When a (001) surface slab of TiSi2 (approx. thickness 7 Å, Al instead of the outermost Si) is calculated with WC, the density of states within about 0.2 eV of the Fermi level is 0.851 states/eV per atom.
We ran DFT-PBE on CoAg [#166] and found that its density of states within about 0.4 eV of the Fermi level is 1.060 states/eV per atom, its spin polarisation near the Fermi level is -70.63 % and its largest spin moment on one atom is 1.766 μB.
We ran DFT-PBE on the MoSiC2 (11-20) surface [#186] (thickness t = 6.2 Å) and found that its mean distance to the nearest neighbour is 1.875 Å, its distance between the film's outermost nuclei is 4.971 Å and its shortest distance between two atoms is 1.797 Å.
When La2NP [#166] is calculated with DFT-PBE, the lattice constant a is 3.981 Å and the lattice constant c is 19.92 Å.
We ran r²SCAN+SOC on the (010) surface of TiPtSi [Pnma] (7.6 Å film) and found that its calculated band gap is 0.00 eV.
When TiCrN2 [#123] is calculated with DFT-PBEsol, the lattice constant a is 2.939 Å, the lattice constant c is 4.133 Å, the density is 5.948 g/cm³, the mean distance to the nearest neighbour is 2.067 Å and the shortest distance between two atoms is 2.067 Å.
When P substituting for Si in Ta2Si [Fm-3m] (1 in 8) is calculated with DFT-PBE, the substitution energy is -0.58 eV.
When the TiPtSi2 (010) surface [#31] (thickness t = 5.5 Å) is calculated with PBE+rVV10L, the work function is 4.18 eV.
We ran DFT (r2SCAN) on the HfTiSi4 (010) surface [#38] (thickness t = 7.2 Å) (remark: doubtful: it includes the strain energy of another functional's geometry) and found that its surface energy is 2.03 J/m².
We ran DFT-PBE on Bi substituting for Sb in FeSb3 [Im-3] (1 in 24) and found that its lattice constant a is 9.198 Å, its mean distance from the doped site to its 2 nearest neighbours is 2.620 Å and its change in volume per atom is 0.600 %.
We ran DFT-PBE on the (100) surface of PtNiSi2 [Pmn21] (5.3 Å film) and found that its surface energy is 1.55 J/m².
As measured, Bi2Se3 (trigonal layered, R-3m) has a band gap of 0.2 eV (optical measurement). We ran DFT (r2SCAN) on orthorhombic Bi2Se3 [#62] and found that its calculated band gap is 1.22 eV.
When WMoN2 [Pmm2] is calculated with DFT (r2SCAN), the density of states within about 0.4 eV of the Fermi level is 0.508 states/eV per atom.
When an ultrathin sheet of ScSb3Se2Te4 [#6] (layer number N = 1) is calculated with PET-MAD-S 1.6+D3(BJ) (machine-learned potential), the cleavage energy is 0.35 J/m².
When a (001) film of NiSi (about 8 Å thick, with Ge for the outermost Si) is calculated with DFT (r2SCAN), the work function is 4.64 eV.
When the (11-20) surface of PtAg3Cu4 [R3m] (4.1 Å film) is calculated with DFT (r2SCAN) (remark: doubtful: it includes the strain energy of another functional's geometry), the surface energy is 1.44 J/m².
Experiment gives AuSn (P63/mmc) a volume of 22.35 Å³/atom (diffraction). We ran DFT (r2SCAN) on delta-AuSn [P63/mmc] and found that its volume is 23.0 Å³ per atom.
When neutral As on the Al site (As_Al) (next to 2 As and 2 Sb) in Al3As2Sb [#8] (simulation box of 30 atoms) is calculated with HSE06@PBE, the calculated widest gap near the Fermi level is 0.685 eV and the calculated gap between filled and empty levels is 0.685 eV.
We ran PBE0@PBE on a sheet of Bi3SbSe3Te3 [Pm] (1 layer) (remark: doubtful) and found that its electron affinity is 4.34 eV.
We ran rev-vdW-DF2 on the (11-20) surface of GeMg2Se3 [P-3m1] (7.9 Å film) and found that its ionization potential is 5.06 eV.
We ran DFT (LDA) on GeSc2TeS3 [#44] (remark: doubtful: the cell and its end members may not have kept one structure) and found that its energy of mixing from GeSc2Te4 and GeSc2S4 in the I-4m2 structure is 95.59 meV/atom.
When La2Pt2BiSb [#115] is calculated with DFT-PBEsol, the density is 10.47 g/cm³, the mean distance to the nearest neighbour is 2.940 Å, the mean distance from Bi to its 4 nearest neighbours is 2.989 Å and the mean distance from Sb to its 4 nearest neighbours is 2.915 Å.
We ran rev-vdW-DF2 on a neutral Se vacancy (site 1 of 5) in Ge2InSbSe5 [P3m1] (36-atom cell) and found that its mean outward shift of the defect site's first shell of neighbours is 0.193 Å and its largest shift of a host atom is 0.401 Å.
When In5GaAl2Sb8 [#44] is calculated with PET-MAD-S 1.6 (machine-learned potential), the longitudinal speed of sound in a polycrystal is 3.742 km/s, the transverse speed of sound in a polycrystal is 2.040 km/s and the elastic Debye temperature is 211.7 K.
As measured, MgGeN2 (Pna21) has a band gap of 4.28 eV (film, optical transmittance). When a neutral O interstitial in MgGeN2 [P3m1] (under +2% of biaxial strain in the (0001) plane (on the ordered crystal's own axes), 36-atom cell) is calculated with B3LYP, the calculated widest gap near the Fermi level is 1.850 eV and the calculated gap between filled and empty levels is 1.850 eV.
We ran MACE-MPA-0+D3(BJ) (machine-learned potential) on substitutional Sb on the W site (Sb_W) (site 2 of 2) in W2Mo2S7Se [#8] (1 in every 4 substituted) and found that its substitution energy is 4.69 eV.
We ran DFT (r2SCAN) on N substituting for B (site 3 of 3) in Ta5B6 [Cmmm] (8.33% N) and found that its lattice constant a is 3.138 Å, its lattice constant b is 23.32 Å, its lattice constant c is 3.239 Å, its mean distance from the doped site to its 2 nearest neighbours is 2.083 Å and its change in volume per atom is 1.274 %.
We ran PET-OMat-S+D3(BJ) (machine-learned potential) on Ga2In3As5 [R3m] and found that its volume is 26.3 Å³ per atom.
When the CoNiSi4 (110) surface [#12] (thickness t = 10.8 Å) is calculated with DFT-PBE (remark: doubtful: it includes the strain energy of another functional's geometry), the surface energy is 1.76 J/m².
When In2AlGaO6 [R3] is calculated with MACE-MPA-0 (machine-learned potential), the bulk modulus is 180 GPa.
We ran PBE+D3 on the Cd4S3Se (010) surface [#8] (thickness t = 4.2 Å) and found that its electron affinity is 3.51 eV.
We ran PBE+U+D3(BJ) on Zn4TeS3 [#215] and found that its volume is 21.6 Å³ per atom.